First-principles data

compound  symmetry  case  functional  remark  result  observed
CF5NS2  P-1  +1% biaxial strain in the (100) plane  r2SCAN0  -  calculated direct gap E$_{g}$,dir 5.789 eV  -
C$_{34}$H$_{44}$  No. 2  -  evGW0@r2SCAN  -  calculated direct gap E$_{g}$,dir 3.514 eV  -
C6I6  P21/c  -  HSE06+D3  -  calculated direct gap E$_{g}$,dir 2.153 eV  -
Cl$_{5}$Cs$_{2}$OTa  No. 107  -  rSCAN  -  calculated direct gap E$_{g}$,dir 2.904 eV  -
C4H6AuF6N2P  Pa-3  +2% uniaxial strain along [110], other dimensions held  HISS+SOC  doubtful: the cells may differ in a second way, such as a distortion that only some of them made, so their differences needn't come from the stated change  calculated direct gap E$_{g}$,dir 6.097 eV  -
CaO$_{8}$Zn$_{7}$  No. 156  -  CAM-B3LYP  -  calculated direct gap E$_{g}$,dir 5.838 eV  -
NaO$_{8}$P$_{3}$  No. 12  [001] axis strained by -3%, remaining dimensions unchanged  GW (G0W0 from HSE06)  -  calculated direct gap E$_{g}$,dir 8.946 eV  -
NbO$_{10}$PTa$_{2}$  No. 8  -  HSE  -  calculated direct gap E$_{g}$,dir 3.947 eV  -
AlMg$_{2}$NaS$_{3}$Se  No. 8  +2% biaxial (010) strain at constant perpendicular cell length  HSE  -  calculated direct gap E$_{g}$,dir 4.026 eV; energy relative to the unstrained structure 5.769 meV atom⁻¹; mean in-plane normal stress in the tension-positive convention 1.988 GPa  -
ordered In$_{0.625}$Ga$_{0.375}$Se  No. 6  -  HSE  -  calculated direct gap E$_{g}$,dir 1.713 eV; direction-averaged hole mass m$_{h}$ (harmonic mean) 0.439 mₑ  -
In2GaAlN4  Amm2  -0.5% uniaxial strain along [100]  WC  -  calculated direct gap E$_{g}$,dir 0.617 eV  -
ordered AlAs$_{0.5}$Sb$_{0.5}$  No. 160  -  r²SCAN  -  calculated direct gap E$_{g}$,dir 1.047 eV  -
LaTiTaO6  P-31c  -  r²SCAN  -  calculated direct gap E$_{g}$,dir 4.028 eV  -
lime (calcium oxide)  -  -1.2% equibiaxial strain in (110)  HSE  -  calculated direct gap E$_{g}$,dir 5.671 eV; direction-averaged hole mass m$_{h}$ (harmonic mean) 0.871 mₑ; energy relative to the unstrained structure 3.164 meV atom⁻¹; mean in-plane normal stress in the tension-positive convention -3.107 GPa  unstrained CaO (NaCl type, Fm-3m): smallest direct gap 6.88 eV (single crystal, 2 K, direct gap at X point)
C$_{10}$H$_{34}$N$_{4}$Rb$_{2}$O$_{22}$P$_{4}$  No. 2  -  GGA-PBEsol  -  calculated direct gap E$_{g}$,dir 4.366 eV  -
Hg2GeSiP4  I-4  -  PBE0  -  calculated direct gap E$_{g}$,dir 2.091 eV  -
C54H58Sn2  P-1  -  HSE06+D3(BJ)  -  calculated direct gap E$_{g}$,dir 1.091 eV; direction-averaged hole mass m$_{h}$ (harmonic mean) 1.736 mₑ  -
AuCs$_{5}$O$_{2}$Te  No. 123  -1.5% [001] uniaxial strain  ωB97X  -  calculated direct gap E$_{g}$,dir 6.260 eV; median photon energy of the optical transitions 12.01 eV  -
tantalum pentoxide  No. 59  +1% [100] uniaxial strain  LC-ωPBE  -  calculated direct gap E$_{g}$,dir 9.390 eV  unstrained Ta2O5 (Amm2): band gap 4.0 eV (powder, diffuse reflectance)
AlInN$_{4}$Sc$_{2}$  No. 99  -  r2SCAN0  -  calculated direct gap E$_{g}$,dir 2.463 eV  -
ordered In$_{0.4}$Al$_{0.6}$N  No. 12  +1% equibiaxial strain in (001)  r²SCAN  -  calculated direct gap E$_{g}$,dir 2.783 eV  -
Sr2TiSnO6  Pmm2  -  B3LYP+SOC  -  calculated direct gap E$_{g}$,dir 4.792 eV  -
SiBi4Te7  P-3m1  -  HSE  -  calculated direct gap E$_{g}$,dir 0.923 eV  -
Pb5S2SeTe2  R-3m  -  BLYP  -  calculated direct gap E$_{g}$,dir 0.725 eV  -